Computed values

Compound	Symmetry	System	Theory	Remark	Result	experiment
ZnInAsSe	R3m	-	r2SCAN+SOC	doubtful: it includes the strain energy of another functional's geometry	formation energy -0.57 eV/atom	-
AgTeF6	Fm-3m	(110) surface, 9.1 Å film	DFT (r2SCAN)	-	computed band gap 0.00 eV	-
half-Heusler BiNiSc(110)	-	8.7 Å slab	DFT (r2SCAN)	-	ionization potential 3.79 eV	-
CuPtNb	P-6m2	-	MACE-MPA-0 (machine-learned potential)	-	shear modulus (Hill average) 69.27 GPa; Young's modulus (Hill average) 188.4 GPa; elastic constant C11 372.6 GPa; elastic constant C12 198.1 GPa; elastic constant C13 111.5 GPa; elastic constant C33 426.5 GPa	-
KMg4Bi3	P4/mmm	neutral Mg interstitial, 32-atom cell, from the pure elements	DFT (PBEsol)	doubtful	formation energy 0.72 eV	-
NbVO₄(100)	P-42₁m	9.4 Å slab	vdW-DF	doubtful: it includes the strain energy of another functional's geometry	surface energy 1.06 J/m2	-
Zn4Al	R-3m	(10-11) surface, 9.6 Å film	DFT-LDA	doubtful: it includes the strain energy of another functional's geometry	surface energy 0.99 J/m2	-
Ni₃Pt₂	Pm	-	DFT (PBEsol)	-	magnetic moment 0.53 μB/atom	-
CoPdSn2	P-3m1	(10-10) surface, 10.2 Å film	BLYP	doubtful: it includes the strain energy of another functional's geometry	surface energy 0.70 J/m2	-
TiZnF₆	P-31c	Hf_Ti center, substitution level 1/6	evGW@r2SCAN	-	computed widest gap near the Fermi level 10.88 eV; computed gap between filled and empty levels 10.88 eV	-
AuSrSi	P3m1	neutral V_Au center, 54-atom simulation cell	DFT (r2SCAN)	-	density of states within about 0.4 eV of the Fermi level 0.527 states/eV per atom	-
Tl2WCl4Br2	C2/m	(110) surface, 11.4 Å film	rev-vdW-DF2	doubtful: it includes the strain energy of another functional's geometry	surface energy 0.17 J/m2	-
Zn₂Au₃Ti	P4/mmm	Li_Zn center, substitution level 1/8	hybrid DFT (HSE06)	-	density of states within about 0.4 eV of the Fermi level 0.339 states/eV per atom; spin polarisation near the Fermi level 9.94 %; net spin moment of the cell 4.625 μB; largest spin moment on one atom 0.971 μB	-
VGdO₄	I4₁/amd	As_O center, substitution level 1/24	PBEsol+SOC	doubtful	net spin moment of the cell 42.68 μB; largest spin moment on one atom 6.744 μB; largest orbital moment on one atom, in size 0.025 μB	-
Ca2VMnO7	Cm	neutral Ca interstitial, 33-atom cell, from the pure elements	DFT (r2SCAN)	-	formation energy -3.82 eV	-
HfCuKS₃	Cmcm	neutral Cu_Hf center, 36-atom simulation cell	hybrid DFT (HSE06)	doubtful: the moment doesn't fit the electron count, so bands are partly filled on this k-mesh	computed widest gap near the Fermi level 0.692 eV; computed gap between filled and empty levels 0.000 eV; net spin moment of the cell 2.5 μB; largest spin moment on one atom 0.483 μB	undoped HfCuKS3 (Cmcm): band gap = 1.7 eV (powder, diffuse reflectance)
PtIrLaSi₂	P4/nmm	-	DFT (PBEsol)	-	density of states within about 0.2 eV of the Fermi level 0.347 states/eV per atom	-
Hf₃S₄Te₂	P-3m1	neutral Te_Hf center (3-fold site), 36 atoms per supercell, pure elements as reference	HSE06+D3(BJ)	doubtful: it includes the strain energy of another functional's geometry	formation energy 4.45 eV	-
AuGaY₂	Amm2	-	SCAN+rVV10	doubtful: the cell and its end members may not have kept one structure	energy of mixing from YGa and YAu in the Cmcm structure 10.90 meV/atom	-
GaBPSb	Cm	Si_P center (next to 1 B), substitution level 1/6	DFT-LDA	doubtful: it includes the strain energy of another functional's geometry	substitution energy 1.00 eV	-
CoCeSb₂(101)	P4/nmm	11.8 Å slab	DFT (PBEsol)	-	magnetic moment 0.16 μB/atom	-
Bi₄Zr₃Hf	Pmmn	neutral V_Zr center (next to 6 Bi, 1 Hf and 3 Zr), 32-atom simulation cell	DFT (PBEsol)	-	density of states within about 0.4 eV of the Fermi level 0.628 states/eV per atom	-
Mo₂WSe₂Te₄	P3m1	P_Te center (site 2 of 4), substitution level 1/28	r2SCAN+rVV10	-	net spin moment of the cell 1 μB; largest spin moment on one atom 0.233 μB	-
LaYPd5Ga2	P4/mmm	Cd substituting for Ga, 1 in 8	DFT (r2SCAN)	-	density of states within about 0.4 eV of the Fermi level 0.479 states/eV per atom	-
MgYAg2	P4/mmm	-	OFR2	-	volume 20.5 Å³/atom	-
Ca5Ga	P4/mmm	(110) surface, 10.6 Å film	DFT (r2SCAN)	-	work function 2.85 eV	-
Zr4Sn2CN	P-3m1	-	r2SCAN+SOC	-	density of states within about 0.4 eV of the Fermi level 0.392 states/eV per atom	-
Cd₆STe₅	P3m1	neutral V_Cd center (site 1 of 6), 36-atom simulation cell	DFT (r2SCAN)	doubtful: the moment doesn't fit the electron count, so bands are partly filled on this k-mesh	net spin moment of the cell 0.651 μB; largest spin moment on one atom 0.086 μB	-
AuNb₃(110)	P4/mmm	9.5 Å slab	HISS	doubtful	density of states within about 0.2 eV of the Fermi level 0.735 states/eV per atom	-
Ga₆P₅As	P31m	Ge_P center (site 1 of 2), substitution level 1/15	r2SCAN+D3(BJ)	doubtful	substitution energy 1.78 eV	-
Co₇Ir	Fm-3m	Ni_Co center (next to 12 Co), substitution level 1/28	DFT (r2SCAN)	-	density of states within about 0.4 eV of the Fermi level 0.794 states/eV per atom; spin polarisation near the Fermi level -64.75 %; net spin moment of the cell 55.34 μB; largest spin moment on one atom 1.979 μB	-
NiPdCo₄Fe₆	P2/m	neutral Pd_Co center (site 1 of 2), 24 atoms per supercell, pure elements as reference	PET-OMat-S (machine-learned potential)	-	formation energy 0.39 eV	-